Compound & Symmetry & Method & Result & measured \\
\hline
orthorhombic Tl2SrSnS4 & P21212 & r2SCAN+rVV10 & bulk modulus 30 GPa & - \\
trigonal AlHfTaO6 & P-31c & DFT (PBE) & formation energy -3.0 eV per atom & - \\
rhombohedral BeCr12GeO21 & R3 & r2SCAN+U & volume 10 Å³ per atom & - \\
cubic K3InBr3Cl & Pm-3m & HSE06's gap, shifted by Allen-Heine-Cardona theory (PBEsol) and a learned potential's expansion (of a structure that only it relaxed) & calculated band gap at 300 K 2.12 eV & - \\
monoclinic Li3TeI & P21/m & G0W0 with spin-orbit coupling & calculated band gap 4.5 eV & - \\
rhombohedral PbSn(BO3)2 & R-3 & r2SCAN meta-GGA & net magnetic moment 0.0 μB per atom & - \\
monoclinic NiFeF6 & C2/c & r2SCAN+U & density 2.94 g/cm³ & - \\
tetragonal RbHgCl3 & P4/mbm & r2SCAN meta-GGA & formation energy -1.4 eV per atom & - \\
orthorhombic RbAuCO3 & Pmma & HSE06+D3 & net magnetic moment 0.0 μB per atom & - \\
Lu4O4SeS & C2/c & DFT (PBE) & volume 16 Å³ per atom & - \\
tetragonal PtI2 & P41212 & r2SCAN+rVV10 & density 7.77 g/cm³; cohesive energy 3.10 eV/atom & PtI2 (P21/c): density = 7.65 g/cm³; PtI2 (phase not stated): cohesive energy = 2.87 eV per atom (heats of formation) \\
rhombohedral Li3Ge & R-3m & DFT (PBE) & formation energy -0.4 eV per atom & - \\
trigonal Bi2Se2S & P3m1 & HSE06 hybrid DFT & calculated least direct gap 1.25 eV & - \\
tetragonal Co2SiO4 & I-42d & r2SCAN meta-GGA & density 4.39 g/cm³; cohesive energy 5.56 eV/atom & Co2SiO4 (Pnma): density = 4.68 g/cm³ \\
KSr3GeCl3 & I4mm & HSEsol & calculated least direct gap 0.88 eV; density 3.28 g/cm³; energy above competing phases 74 meV/atom & - \\
rhombohedral ScSn2NbO6 & R3m & r2SCAN meta-GGA & formation energy -2.4 eV per atom & - \\
KAg2SiTe4 & I-42m & r2SCAN meta-GGA & formation energy -0.3 eV per atom & - \\
Zr2AlSi & Amm2 & r2SCAN meta-GGA & calculated band gap 0.0 eV & - \\
trigonal MgBe2N2 & P-3m1 & r2SCAN meta-GGA & volume 8 Å³ per atom & volume = 7.70 Å³/atom (diffraction) \\
orthorhombic YRh3Si2 & Imma & r2SCAN meta-GGA & bulk modulus 188 GPa & - \\
Rb2LiCoF6 & Fm-3m & r2SCAN+U & formation energy -2.8 eV per atom & - \\
rhombohedral TlBiF6 & R-3 & DFT (PBE) & volume 19 Å³ per atom & - \\
monoclinic Ba2Cu2US5 & C2/m & r2SCAN meta-GGA & formation energy -1.7 eV per atom & - \\
monoclinic RhCuAl & P2/m & r2SCAN meta-GGA & net magnetic moment 0.0 μB per atom & - \\